formula	space group	system	lab value	method	remark	result
Cu2HgSnTe4	I-42m	-1.5% biaxial strain in the (100) plane	-	PBE0	-	calculated E_g (direct) 0.893 eV
Zr2I4BrCl	Pm	at 3 GPa	-	MS0	-	N(E) within ~0.2 eV of E_F 0.168 states/eV per atom
Cs4Ag2AsBi	Amm2	-	-	DFT (r2SCAN)	-	mean atomic volume 41 A^3/atom
WSBr4	P-1	at 2 GPa	-	HSE06+D3	-	calculated E_g (direct) 2.166 eV
Pb2SnZnS4	Pm	at 8 GPa	-	DFT (LDA)	-	calculated E_g (direct) 1.071 eV
cubic BaZrO3	Pm-3m	-3% biaxial strain in the (110) plane, other dimensions held	unstrained BaZrO3 (Pm-3m): electronic permittivity = 4	DFT (r2SCAN)	-	lowest ω_opt(Γ) (< 0 if imaginary) 107.8 cm^-1; mean electronic dielectric constant ε_∞ 4.501; orientationally averaged refractive index in the long-wavelength limit 2.122
beta-tridymite SiO2	P63/mmc	-	volume = 15.23 Å³/atom (diffraction)	MACE-MPA-0+D3(BJ) (machine-learned potential)	-	mean atomic volume 17 A^3/atom
Zr2MnIr2CuAl2	P-4m2	-	-	MACE-MPA-0 (machine-learned potential)	without LO-TO splitting	highest Γ-point phonon frequency 283 cm^-1
VSnO4	Pmc21	-	-	DFT (r2SCAN)	-	average electron effective mass 2.58 m_0
NpAl3	Pm-3m	-	-	PBEsol+SOC	-	net magnetic moment μ 0.0 μ_B/atom
GaSbSe	Cm	-	-	r2SCAN+rVV10	doubtful	average electron effective mass 0.56 m_0
TaMo2CN2	P3m1	-	-	DFT (r2SCAN)	-	N(E) within ~0.2 eV of E_F 0.332 states/eV per atom
TiPt2S2Se4	Cm	-	-	rev-vdW-DF2	-	mean atomic volume 21 A^3/atom
Cu2Ge	Pnma	-	-	r2SCAN+rVV10	-	N(E) within ~0.4 eV of E_F 0.293 states/eV per atom
Ag3Zn6Ga2BO12	I222	+2.25% biaxial strain in the (010) plane	-	DFT (r2SCAN)	-	E_strained − E_unstrained 3.984 meV atom⁻¹; mean in-plane normal stress in the tension-positive convention 2.377 GPa
UIrGa5	P4/mmm	+0.5% uniaxial strain along [100]	-	SevenNet-0 (machine-learned potential)	without LO-TO splitting	highest Γ-point phonon frequency 217 cm^-1
L21 NbCo2Al	-	at 4 GPa	NbCo2Al (L2_1, Fm-3m) at ambient pressure: saturation moment per atom = 0.338 μB	DFT (LDA)	-	net magnetic moment μ 0.4 μ_B/atom
InSe	-	freestanding sheet	-	DFT (PBEsol)	-	average in-plane Young's modulus of the sheet 51.05 N/m
SiSb4Te7	P-3m1	+2.4% biaxial strain in the (0001) plane	-	rev-vdW-DF2	-	mean atomic volume 32 A^3/atom
PdS2	Pnnm	+1.2% biaxial strain in the (100) plane	unstrained PdS2 (Pbca): volume = 18.99 Å³/atom (diffraction)	SevenNet-l3i5 (machine-learned potential)	-	mean atomic volume 18 A^3/atom
HfZr7C4O	R3m	-	-	MACE-MPA-0 (machine-learned potential)	-	mean atomic volume 16 A^3/atom
Cs2H2Te	C2/c	-1% biaxial strain in the (010) plane	-	r2SCAN+rVV10	doubtful	hole effective mass (harmonic mean over directions) 2.076 m_0
Pd4AgAu2	C2/m	-	-	DFT (r2SCAN)	-	N(E) within ~0.4 eV of E_F 0.983 states/eV per atom; relative energy E_rel (reference: C2/c ordering) -0.137 meV atom⁻¹
B8N3As4Sb	P3m1	-	-	hybrid DFT (HSE06)	doubtful: it includes the strain energy of another functional's geometry	ΔH_f 0.3 eV/atom
AgSc4AlSe8	P-42m	+2.4% uniaxial strain along [100]	-	DFT (LDA)	doubtful	average electron effective mass 1.70 m_0
BaTaP2	R-3m	-	-	DFT (PBEsol)	-	C13 69.58 GPa; C33 179.1 GPa; C44 82.67 GPa; ν_VRH 0.259; longitudinal acoustic velocity (polycrystalline average) 4.728 km s⁻¹; transverse wave speed c_T in a polycrystalline solid 2.697 km s⁻¹
CuCAsS	R3m	-	-	r2SCANh	-	calculated band gap E_g 1.0 eV
Sc2NbSb	Ama2	-	-	DFT (PBEsol)	-	mean atomic volume 20 A^3/atom
BaRuO3	P21/m	-	BaRuO3 (R-3m): volume = 13.78 Å³/atom (diffraction)	DFT (PBEsol)	-	mean atomic volume 14 A^3/atom
TiVO4	I-4m2	+1.5% biaxial strain in the (001) plane	-	DFT (PBEsol)	-	N(E) within ~0.2 eV of E_F 0.528 states/eV per atom; near-E_F spin polarization 88.03 %; largest on-site spin moment 0.875 μ_B; E_strained − E_unstrained 4.502 meV atom⁻¹; mean in-plane normal stress in the tension-positive convention 4.677 GPa
In4Hf2SnO12	P1	-	-	SCAN	doubtful: it includes the strain energy of another functional's geometry	ΔH_f -2.5 eV/atom
BeSe2	Pnnm	-	-	hybrid DFT (HSE06)	-	calculated E_g (direct) 1.336 eV